Simulation summary

IrCaN (space group P4/mmm) | r²SCAN+rVV10 | total magnetic moment per atom: 0.00 Bohr magnetons per atom
P2S2BrCl (space group Pmn21) | r²SCAN+D4 | total magnetic moment per atom: 0.00 Bohr magnetons per atom
CrRbI3 (space group C2/c) | r²SCAN+rVV10 | largest local moment: 3.67 μB | net magnetization: 0.00 T | energy advantage of parallel spin alignment over the best alternative arrangement: -10 meV per magnetic atom
La2OC2N4 (space group C2/c) | DD-r²SCANH with spin-orbit coupling | DD-r2SCANH minimum direct gap minus fundamental gap: 0.23 eV
SnIn3PSe3 (space group P3m1) | rev-vdW-DF2 | cell volume per atom: 29.1 Å³ per atom
YbIn2Te3 (space group I4/mmm) | the free ion's multiplets | 300 K effective moment of the f-block ion in the free-ion limit: 0.00 μB
AuAg (space group P4/nmm) | PBEsol | ρph(300 K) along the most conductive axis: 2.22 micro-ohm cm | maximum-to-minimum directional resistivity ratio: 1.23 | electron-phonon resistivity at 77 K in the Ziman approximation: 0.49 micro-ohm cm | phonon-limited temperature coefficient of resistivity α (300 K): 0.345 % per K | Drude relaxation time at 300 K: 28.0 fs | ħω_p (PBEsol): 8.59 eV; vs expt.: Au0.5Ag0.5 (alloy, Fm-3m): plasma energy = 9.02 eV (film, Drude term of a Drude plus two-critical-point model)
NaAsP2Se3S3 (space group R3) | r²SCAN | E_f: -0.40 eV atom⁻¹
KMg2Cd2As3 (space group R-3m) | PBEsol | cell volume per atom: 25.1 Å³ per atom
Li4GeSi (space group Amm2) | r²SCAN | theoretical density: 2.41 g/cm^3 | formation energy ΔEcp relative to the most competing phases: 66 meV/atom | cohesive energy (E_coh): 2.74 eV atom⁻¹ | electronic density of states at the Fermi level N(EF): 0.20 per eV per atom
InSiSe3 (space group R-3) | r²SCAN+rVV10 | total magnetic moment per atom: 0.00 Bohr magnetons per atom
Zn4TaHf (space group F-43m) | r²SCAN | computed electronic band gap: 0.00 eV
CdAuSb (space group F-43m) | PBEsol with the coupling to phonons | electronic specific heat coefficient γ: 2.76 mJ/(mol K²)
OsZrTe (space group F-43m) | HSE06 | computed electronic band gap: 0.81 eV
Ta2ScTbO8 (space group P2) | r²SCAN | formation energy ΔEcp relative to the most competing phases: 28 meV/atom
BiSeBr (space group Pnma) | a symmetry test for polarity (on r²SCAN+D4's structure) | theoretical polarization switching field: 0.0 MV/cm